First-principles data

Bi2 Sn1 Te4 (R-3m, rhombohedral); r2SCAN+rVV10; ΔH<sub>f</sub>: -0.27 eV/atom; vs observed: formation enthalpy -170.5 kJ/mol (298 K, EMF)
Nb4InC2Se (P-6m2); rSCAN; DOS within ~0.2 eV of E<sub>F</sub>: 0.398 states/eV per atom
C3 Cd1 Li2 Ti6 (Cm, monoclinic); PET-OMat-S (machine-learned potential); ΔH<sub>f</sub>: -0.48 eV/atom
rhombohedral BN, under 4 GPa; DFT (LDA); mean atomic volume: 7.9 Å³/atom; vs observed: BN (F-43m) at ambient pressure: volume 5.91 Å³/atom (diffraction)